DFT results

1. Ag₅Zn₂Ga₄ in C2/m, No. 12, (110) facet, thickness t = 9.0 Å: GGA-PBEsol work function 4.21 eV
2. SrS₃ in P4̄2₁m, No. 113, (100) facet, thickness t = 10.0 Å: GGA-PBEsol calculated smallest direct gap 1.206 eV
3. IrCo₄Al₅ in P4/mmm, No. 123: MACE-MPA-0 (machine-learned potential) shear modulus (Hill average) 115.1 GPa, Young's modulus (Hill average) 289.7 GPa, elastic constant C11 330.4 GPa, elastic constant C12 131.2 GPa, elastic constant C13 142.8 GPa, elastic constant C33 308.9 GPa
4. Mg₃La₂Zn₃ in R3m, No. 160, neutral vacant Zn site (Va_Zn) (site 1 of 3), 32-atom supercell: TM density of states within about 0.4 eV of the Fermi level 0.472 states/eV per atom
5. La₂InGe₂ in P4/mbm, No. 127, Zr incorporated on the La sublattice (Zr_La), dopant: Zr, 12.5%: HSE density of states within about 0.4 eV of the Fermi level 0.369 states/eV per atom
6. Ti₃IrCo₂ in P3̄m1, No. 164: HSE (remark: doubtful: it includes the strain energy of another functional's geometry) formation energy -0.77 eV/atom
7. Zn₃CdHg₂S₆ in P1, No. 1: HSE elastic Debye temperature 251.4 K
8. L10 FeNi in P4/mmm, No. 123: PBEsol+SOC net magnetic moment 1.60 μB/atom; vs experiment: Fe0.5Ni0.5 (alloy, Fm-3m): saturation moment per atom 1.65 μB (magnetisation)
9. CoPdNi₅ in R3m, No. 160, (112̄0) facet, thickness t = 3.8 Å: r²SCAN surface energy 2.18 J/m2
10. InNbO4 in P2/c: HSE lattice constant a 4.843 Å, lattice constant b 5.791 Å, lattice constant c 5.140 Å; vs experiment: a = 4.843, b = 5.771, c = 5.149 Å (powder X-ray diffraction at ambient conditions, on the paper's own axes)
11. Ga₃AlPSb₃ in P3m1, No. 156, (112̄0) facet, thickness t = 6.3 Å: LDA (remark: doubtful: it includes the strain energy of another functional's geometry) surface energy 0.65 J/m2
12. MnTe in I-4m2, Sb substituting for Te, 1 in 16: r²SCAN (remark: doubtful: the cells may be in different spin or electronic states, so their differences needn't come from the stated change) net spin moment of the cell 0.000 μB
13. Pd2AgSn in Fm-3m, (110) surface, 9.0 Å film: HSE (remark: doubtful: it includes the strain energy of another functional's geometry) surface energy 1.00 J/m2
14. BiMnO₃ in Pnma, No. 62, (100) facet, thickness t = 8.4 Å: r²SCAN surface energy 0.68 J/m2
15. orthorhombic Ga₂Se₃ in Imm2, No. 44: HSE calculated widest gap near the Fermi level 1.651 eV, calculated gap between filled and empty levels 1.651 eV; vs experiment: Ga2Se3 (phase not stated): band gap 2.0 eV
16. Sr2In2O5 in C2/m, (100) surface, 9.6 Å film: r2SCAN+rVV10 electron affinity 2.38 eV
17. Fe₈Si in I4/mmm, No. 139, (100) facet, thickness t = 10.9 Å: r²SCAN (remark: doubtful) work function 3.84 eV
18. TlCdAsBr₆ in P312, No. 149, (112̄0) facet, thickness t = 13.9 Å: r²SCAN ionization energy 7.04 eV
19. Sn₃S₄Se₂ in R3, No. 146: evGW0@r2SCAN calculated smallest direct gap 2.416 eV
20. CaWO₄ in I4₁/a, No. 88, (101) facet, thickness t = 4.7 Å: HSE mean distance to the nearest neighbour 1.848 Å, distance between the film's outermost nuclei 4.320 Å, shortest distance between two atoms 1.752 Å
21. tetragonal perovskite SnTiO₃, Sb incorporated on the Sn sublattice (Sb_Sn), 1 out of 8: LDA (remark: doubtful) net spin moment of the cell 0.000 μB, largest spin moment on one atom 0.000 μB
22. AgAlS₂ in R3̄m, No. 166, (112̄0) facet, thickness t = 12.3 Å: HSE calculated band gap 2.70 eV; vs experiment: bulk AgAlS2 (chalcopyrite, I-42d): band gap 3.13 eV
23. Sr₂Rh₅Sb₄ in Fmmm, No. 69, Ge incorporated on the Sb sublattice (Ge_Sb), 1 out of 12: GGA-PBEsol density of states within about 0.4 eV of the Fermi level 0.523 states/eV per atom
24. TiSiO₄ in F4̄3m, No. 216: SevenNet-0 (machine-learned potential) shear modulus (Hill average) 24.45 GPa, Young's modulus (Hill average) 68.61 GPa, elastic constant C11 139.1 GPa, elastic constant C12 106.9 GPa, elastic constant C44 32.38 GPa, Poisson's ratio (Hill average) 0.403
25. ThPt₂ in I4/mmm, No. 139: SOGGA volume 20.2 Å³/atom
26. PdNiSb in F4̄3m, No. 216, Si incorporated on the Sb sublattice (Si_Sb), 1 out of 8: optB86b-vdW (remark: doubtful: it includes the strain energy of another functional's geometry) substitution energy 0.41 eV
27. W5Mo3 in P4/mmm, neutral W vacancy (site 1 of 3), 32-atom cell: GGA-PBEsol density of states within about 0.4 eV of the Fermi level 0.587 states/eV per atom
28. Co₆Al₅CdSi₃ in C2/m, No. 12, dopants on nearby sites: r²SCAN shortest distance between the two Cd atoms 2.701 Å
29. Rb₄KI₅ in Immm, No. 71, neutral vacant I site (Va_I) (site 3 of 3), 30-atom supercell: HSE12 calculated widest gap near the Fermi level 3.858 eV, calculated gap between filled and empty levels 0.496 eV, net spin moment of the cell 1 μB, largest spin moment on one atom 0.025 μB
30. Sr₂Cu, slab model of the (110) surface, around 8 angstroms thick, outermost copper swapped out for gold: HSE density of states within about 0.2 eV of the Fermi level 0.847 states/eV per atom
31. Bi₂Se₃ in R3̄c, No. 167, neutral Se self-interstitial (Seᵢ), 30-atom supercell: r2SCANh calculated widest gap near the Fermi level 1.268 eV, calculated gap between filled and empty levels 1.268 eV; vs experiment: undoped Bi2Se3 (phase not stated): band gap 0.3 eV (direct)
32. Cd₄Hg₄S₅Te₃ in Pm, No. 6, Bi incorporated on the Te sublattice (Bi_Te) (site 1 of 3), 1 out of 6: HSE03 (remark: doubtful) net spin moment of the cell 0.500 μB, largest spin moment on one atom 0.139 μB